Calculated properties

When tetragonal HoSb2O4I (#123) is calculated with DD-PBE0, the largest spin moment on one atom is 3.897 μB. When monoclinic cesium uranyl chloride (Cs2UO2Cl4) (#12) is calculated with GGA-PBEsol, the volume is 29 Å³ per atom. Experimentally, it has a volume of 29.24 Å³/atom (diffraction). When tetragonal Pb3MgS2SeTe (#107) (+1.6% [110] uniaxial strain) is calculated with MS1, the median energy of the optical transitions is 2.974 eV. We ran GGA-PBEsol on orthorhombic CrNi3 intermetallic (#47) ((001) biaxial strain, ε∥ = +1.5%, ε⊥ = 0) (remark: doubtful) and found that its net magnetic moment is 0.0 μB per atom. We ran GGA-PBEsol on cubic UNi4In intermetallic (#216) and found that its net magnetic moment is 0.0 μB per atom. We ran r2SCAN+SOC on orthorhombic RePd5 intermetallic (#65) (ε_biax = +2.4% in the (001) plane) and found that its volume is 15 Å³ per atom. When trigonal platinum hafnium molybdenum sulfide PtHfMoS6 (#156) is calculated with LDA, the density of states within about 0.2 eV of the Fermi level is 0.189 states/eV per atom. We ran r²SCAN on orthorhombic IrCuAl intermetallic (#74) and found that its density of states within about 0.2 eV of the Fermi level is 0.404 states/eV per atom.